First-principles data

According to r2SCAN meta-GGA, a neutral vacancy on the O sublattice (V_O) in rhombohedral Ga3O3(AsO4) (R3m) has a vacancy-induced change in total magnetic moment of 0.00 Bohr magnetons.

At the the study of doping limits (r²SCAN+rVV10, against HSE06's band edges) level, monoclinic Na3Ti2Si2O8(PO4) (Cc) shows an upper limit of the Fermi level under n-type doping, measured down from the CBM of 0.60 eV.

According to r²SCAN+rVV10, monoclinic ZnXe7I8F56 (C2/m) has a volume per atom of 16 A^3/atom.

At the r2SCAN meta-GGA level, orthorhombic TbIrGa3 (011) (Pnma) shows a vacuum work function of 3.8 eV.

According to the study of doping limits (r²SCAN+rVV10, against HSE06's band edges), orthorhombic sodium rhodanide (Pnma) has an upper limit of the Fermi level under n-type doping, measured down from the CBM of 2.11 eV and a p-type dopability limit above the valence band edge of 0.84 eV.

At the G0W0@r²SCAN (with r²SCAN's spin-orbit coupling added) level, orthorhombic K2AgP (Cmcm) shows a calculated direct QP gap (G₀W₀+SOC) of 2.23 eV and a calculated G0W0+SOC direct–fundamental gap difference of 0.12 eV.

At the an estimate of Ce³⁺'s light (PBEsol ΔSCF and a learned potential's force constants) level, cubic Sr2OsH6 (Fm-3m) shows an estimated Stokes shift of the Ce³⁺ emission of 0.09 eV and a predicted full width at half maximum of each of the two Ce³⁺ emission sub-bands at room temperature of 125 meV.

According to r²SCAN+rVV10, rhombohedral SnGeO3 (R-3) has a net spin moment of 0.0 Bohr magnetons per atom.

According to r²SCAN+rVV10, against HSE06's band edges, interstitial H (H_i) in orthorhombic Ag2SnTe2Se (Cmc2_1) has a formation energy of interstitial H⁺ with the Fermi level at the valence band maximum of 1.05 eV.

At the r2SCAN meta-GGA level, a neutral vacancy on the Mn sublattice (V_Mn) in tetragonal MnFe4Al3 (P4/mmm) shows a vacancy-induced change in total magnetic moment of -3.52 Bohr magnetons.

According to r2SCAN meta-GGA, Sr3Sc4O9 (R3) has a particle elongation (Gibbs–Wulff construction) of 1.06 and a Wulff crystal sphericity of 0.91.

At the the study of a defect (r²SCAN, against HSE06's band edges) level, Sb on Cd's site in Cd3BeS4 (I-42m) shows a ΔEf of the defect at midgap under optimal growth conditions for its formation of 1.08 eV and a defect formation energy at mid-gap on the lowest-energy site under the most favorable growth conditions of 1.08 eV.

At the r²SCAN (on a learned potential's structures, which DFT didn't relax again where its forces were small, with any size correction from that potential's own relaxations) level, monoclinic Bi2(SeO3)2(SeO4) (C2/c) (ion: Li, by: interstitial, directions: 1) shows a lowest energy barrier for long-range migration of interstitial Li of 0.519 eV.

At the r²SCAN+rVV10 level, tetragonal In2SnTe (P4/nmm) shows a volume per atom of 30 A^3/atom.

According to r²SCAN+rVV10, monoclinic Ta2NbTe6 (C2/m) has a ΔEf of -0.5 eV per atom.

According to r2SCAN meta-GGA, a dilute H solute in WC-type NbN (P-6m2) has an enthalpy of solution of H substituting for N of 2.52 eV, an E_sol(H_N) at the solubility limit of 2.68 eV and a change in supercell volume on replacing one nitrogen atom with hydrogen of 0.6 Å³.

According to r2SCAN meta-GGA, tetragonal Cu7CdIn8Te16 (101) (I-4) has a surface energy of 0.3 J m⁻².

According to r2SCAN meta-GGA, orthorhombic TbNiGe2 (110) (Cmcm) (NSP calculation) has a surface energy of 1.2 J m⁻².

At the r2SCAN meta-GGA level, tetragonal Ba2RuO5 (I4mm) shows a volume per atom of 17 A^3/atom.

According to r2SCAN meta-GGA, the (110) surface of Al2TeO6 (P42/mnm) has a surface energy of 1.6 J m⁻².

According to r2SCAN meta-GGA, triclinic Pd13Te2 (P-1) has a ΔEf of -0.1 eV per atom.

According to r2SCAN meta-GGA, half-Heusler DyPtBi (remark: 4f moments left out) has a net spin moment of 0.0 Bohr magnetons per atom.

According to the study of doping limits (r²SCAN+rVV10, against HSE06's band edges), rhombohedral bismuth trisulfide (R-3m) has an upper limit of the Fermi level under n-type doping, measured down from the CBM of -0.248 eV and a p-type dopability limit above the valence band edge of 0.39 eV.

According to r2SCAN meta-GGA, tetragonal LuPt3B (111) (P4mm) has a surface energy of 1.5 J m⁻².

At the r²SCAN+D4 level, the (100) surface of RhGeTe4 (C2/m) shows a vacuum work function of 5.0 eV.

According to r2SCAN meta-GGA, chalcopyrite CuAlSe2 (I-42d) (elements: metals) has a minimum anti-site pair energy of 1.25 eV.

According to HSE06 hybrid DFT, BaGeTeO6 (P-6c2) has a volume per atom of 15 A^3/atom.

At the r2SCAN meta-GGA level, cubic PdIn2 (Fm-3m) shows a net spin moment of 0.0 Bohr magnetons per atom.

At the r2SCAN meta-GGA level, rhombohedral Mg4Zn12SeS15 (R3m) shows a ΔEf of -1.1 eV per atom.

At the r2SCAN meta-GGA level, monoclinic Gd7GaMo12O48 (Cm) shows a ρ of 4.43 g/cc, a signed distance to the hull of all other phases (positive above) of 24 meV atom⁻¹ and a cohesive energy Ec of 6.05 eV per atom.

According to r²SCAN+rVV10, rhombohedral HgInSbTe (R3m) has a volume per atom of 35 A^3/atom.

At the HSE06 hybrid DFT level, Mg8CrIr7F48 (R-3) shows a ρ of 4.91 g/cc and a signed distance to the hull of all other phases (positive above) of 4 meV atom⁻¹.